Simulation summary

A (001) film of LiAg2 (about 14 Å thick ({0001} on the underlying hexagonal axes), with Au for the outermost Ag) was studied in PBE, where its density of states within about 0.2 eV of the Fermi level equals 0.285 states/eV per atom.
A neutral Al vacancy in CsCl-type IrAl (32-atom cell, Al-rich) was studied in MACE-MPA-0 (machine-learned potential), where its defect formation energy equals 2.54 eV.
Experiment gives ZnSb (Pbca) a = 6.162 Å (orthorhombic ZnSb, single crystal, 9 K, single-crystal XRD, on the paper's own axes) and a density of 6.383 g/cm³. Within PBE, orthorhombic ZnSb (space group Pbca) is found to have a lattice constant a of 6.282 Å, a lattice constant b of 7.818 Å, a lattice constant c of 8.216 Å, a density of 6.161 g/cm³, a mean distance to the nearest neighbour of 2.686 Å and a shortest distance between two atoms of 2.686 Å.
Within r²SCAN, a Ge-on-Sb substitution (site 2 of 2) in In3PSb2 (space group P3m1) (12.5% Ge) is found to have a lattice constant a of 4.437 Å, a lattice constant c of 11.03 Å, a mean distance from the doped site to its 4 nearest neighbours of 2.616 Å and a change in volume per atom of -1.960 %.
Within r²SCAN, the (1 1 0) 3C-silicon carbide surface (15.4 Å film, hydrogen-capped) is found to have an electron affinity of 3.23 eV.
The (11-20) surface of YInTeSe (space group R3m) (6.3 Å film) was studied in HSE06, where its electron affinity equals 2.89 eV.
Within HSE06@PBE, the (0 1 0) Ga2AlPAs2 surface (space group Imm2) (18.0 Å film) is found to have an ionization energy of 5.51 eV.
the (0 1 0) CrTiZrN3 surface (space group Imm2) (8.8 Å film) was studied in PBEsol, where its density of states within about 0.2 eV of the Fermi level equals 0.325 states/eV per atom, its spin polarisation near the Fermi level equals -46.39 % and its largest spin moment on one atom equals 2.901 μB.
When the (001) surface of Ni (Fm-3m) is measured, the work function is 5.22 eV ((001) face). A (0 0 1)-oriented surface of nickel (Ni) (6.9 Å film) was studied in PBEsol, where its work function equals 5.04 eV.
Within LAK, a (1 0 1)-oriented surface of thallium gallium telluride (TlGaTe2) (space group I4/mcm) (7.9 Å film) is found to have an electron affinity of 3.69 eV.
Within LDA, the (1 0 0) rutile chromium dioxide surface (space group P4_2/mnm) (6.6 Å film) is found to have a density of states within about 0.2 eV of the Fermi level of 0.409 states/eV per atom, a spin polarisation near the Fermi level of 99.80 % and a largest spin moment on one atom of 2.462 μB.
Within MACE-MPA-0 (machine-learned potential), In2Al8P5As5 (space group Cm) is found to have a volume of 23.0 Å³/atom.
Cd8Te3Se5 (space group Cm) was studied in PBE, where its energy of mixing from CdTe and CdSe in the P63mc structure equals 10.03 meV/atom.
Within r²SCAN, a neutral N vacancy (next to 2 Al and 2 Ga) in AlGaN2 (space group P-4m2) (32-atom cell) is found to have a mean outward shift of the defect site's first shell of neighbours of -0.030 Å and a largest shift of a host atom of 0.070 Å.
Within HSE06, the (11-20) MgCd2O3 surface (space group P3m1) (3.5 Å film) is found to have a computed smallest direct gap of 3.116 eV.
Neutral antisite Te on the Se sublattice (site 1 of 2) in Zn5Se2Te3 (space group Cm) (30-atom cell, from the pure elements) was studied in rSCAN (remark: doubtful: it includes the strain energy of another functional's geometry), where its defect formation energy equals 0.55 eV.
Within PBEsol, the (0 0 1) rock-salt hafnium nitride surface (13.5 Å film) is found to have a surface energy of 1.73 J/m2.
Within HSE06@PBE, a (0 1 0)-oriented surface of hafnium silicate (HfSiO4) (space group Cmmm) (6.5 Å film) is found to have an ionization energy of 8.64 eV.
In the lab, GeSe2 (phase not stated) shows a formation enthalpy of -93.2 kJ/mol (single crystal, 298.15 K, mean of two discrepant calorimetric methods, uncertainty 12 kJ/mol, fluorine combustion). germanium diselenide (GeSe2) (space group Fdd2) was studied in LDA (remark: doubtful: it includes the strain energy of another functional's geometry), where its energy of formation equals -0.18 eV/atom.
Experiment gives ThSb2 (P4/nmm) a volume of 28.97 Å³/atom (diffraction). Within r²SCAN, ThSb2 (space group P4/nmm) is found to have a volume of 29.8 Å³/atom.
Within PBE+D3(BJ), a neutral O vacancy in NaNO2 (space group Imm2) (32-atom cell, from the pure elements) (remark: doubtful: it includes the strain energy of another functional's geometry) is found to have a defect formation energy of 2.80 eV.
Cd2GeSiO6 (space group R3) was studied in PBEsol, where its static permittivity equals 12.8.
In the lab, bulk ZrO2 (tetragonal, P42/nmc) shows a band gap of 5.8 eV. the (1 0 0) tetragonal zirconia surface (5.4 Å film) was studied in HSE06@PBE, where its computed band gap equals 4.39 eV.
the (11-20) Ga2NP surface (space group P3m1) (3.5 Å film) was studied in PBE, where its ionization energy equals 5.47 eV.